ordered Mg0.5Zn0.5O (space group P3m1), P3m1 site ordering, fraction of unlike pairs = 12% | SevenNet-0 (machine-learned potential) | volume 12.3 Å³ per atom
MoNbSe4 (space group P-6m2), -3.6% (0001) biaxial strain | rev-vdW-DF2 | volume 20.0 Å³ per atom
BiLi3 (space group P63/mmc) | vdW-DF2 | volume 22.5 Å³ per atom
ordered MgTe0.75S0.25 (space group Cm) | r2SCAN meta-GGA | volume 30.6 Å³ per atom
PdSeS (space group P21/c), -0.8% (010) biaxial strain | DFT (PBEsol) | volume 20.2 Å³ per atom
InAl2AsP2 (space group Cm) | DFT (PBE) | volume 23.5 Å³ per atom
PtHfGe2 (space group Pmn21), -1% (001) biaxial strain | r2SCAN meta-GGA | volume 17.7 Å³ per atom
SnSi3C2Ge2 (space group Cm) | GFN1-xTB (tight binding) | volume 16.1 Å³ per atom
face-centered cubic Pd | vdW-DF-cx | volume 14.7 Å³ per atom; vs measured: volume 14.71 Å³/atom (diffraction)
Zr2CN (space group P4/mmm), +1.5% strain applied along the [100] axis | PET-MAD-S 1.6 (machine-learned potential) | volume 12.7 Å³ per atom
KTlH2O2 (space group Amm2), at 6 GPa | DFT (PBE) | volume 13.5 Å³ per atom
Sn2CaSrO6 (space group P4/mmm) | DFT (PBE) | volume 13.6 Å³ per atom
NiPS3 (space group C2/m), -0.5% biaxial strain in the (001) plane | r2SCAN+rVV10 | volume 18.3 Å³ per atom
wurtzite MgS (space group P63mc) | PBEsol+U | volume 22.5 Å³ per atom; vs measured: MgS (Fm-3m): volume 17.61 Å³/atom (diffraction)
gamma-CuTi-type AgTi, -0.75% (001) biaxial strain | PET-OMAD-S (machine-learned potential) | volume 16.4 Å³ per atom; vs measured: unstrained AgTi (P4/mmm): volume 17.17 Å³/atom (diffraction)
Bi2Hg2Ca (space group P-3m1) | PET-OMAD-S (machine-learned potential) | volume 29.5 Å³ per atom